Computed values

Formula	Space group	Case	Method	Remark	Bulk modulus B0 [GPa]	measured
InSiO3	#162	on the lattice of InGeO3	PBEsol	-	85	-
Ba3Ag3Cd2InGe6	F222	-	PET-OMat-S (machine-learned potential)	-	48	-
BaSrLi2S2F2	#99	-	vdW-DF2	-	47	-
CaAsO3	#148	-	PBEsol	-	155	-
HgMg2Te3	#44	-	SG4	-	38	-
CrFe5Tl2	I4/mmm	-	PBEsol	-	132	-
Mn6NO	#148	-	SevenNet-l3i5 (machine-learned potential)	not the ground state	160	-
CoPdPt6Ni6	#8	-	EAM (force field)	-	200	-
Cd3ZnSSe3	P3m1	-	PET-MAD-S 1.6 (machine-learned potential)	-	52	-
Ir8Li3ZnGe4	I4/mmm	on the lattice of Co8Li3ZnGe4	r²SCAN	-	443	-
AsSeBr	P63mc	-	PET-OMAD-S+D3(BJ) (machine-learned potential)	-	38	-
BaPbHgO2I2	#8	-	r²SCAN	-	29	-
TaCu	#67	on the lattice of TaAu	r²SCAN	-	47	-
K2SiAs2	#72	-	r²SCAN	-	24	-
Lu2SbO2	#139	-	r²SCAN	-	85	-
MgZnIn	#12	-	PET-OMAD-S (machine-learned potential)	-	50	-
B2 PdAl	-	on the lattice of PdGa	LDA	-	170	-
Lu3SnC	#221	-	PET-OMat-S (machine-learned potential)	-	89	-
Pd	Fm-3m	-	LDA	doubtful: the differences between the cells may be largely numerical noise or rounding	226	bulk modulus 195 GPa (fcc, 0 K)
Cd4SeTe3	#156	-	SevenNet-0 (machine-learned potential)	-	36	-
ZrCdAl2	P4/mmm	-	PBEsol	-	105	-
VRhCoNi	#47	-	MACE-MPA-0 (machine-learned potential)	-	241	-
V5CuFe4	#123	-	SevenNet-l3i5 (machine-learned potential)	doubtful: it relaxed to a cell whose proportions differ from the given one's by over 8%	168	-
L12-ordered Au3Cu	-	-	MACE-MPA-0 (machine-learned potential)	-	134	-
Ti4In2Sn5Ge	#8	-	PET-OMat-S (machine-learned potential)	-	82	-
Au3Cu2	#166	-	PBEsol	-	168	-
TaNbC2	#12	C2/m order	PET-OMAD-S (machine-learned potential)	-	290	-
Nb	#229	-	PBEsol	-	185	bulk modulus 169 GPa (bcc)
Mg5RhZn	#123	-	PBEsol	-	55	-
ZrCo2Al	#221	-	r²SCAN	doubtful	151	-
Ni3Cu3Sn2	#47	-	r²SCAN	-	158	-
TiNbGa2As2	#99	on the lattice of TiNbSi2As2	PBEsol	-	166	-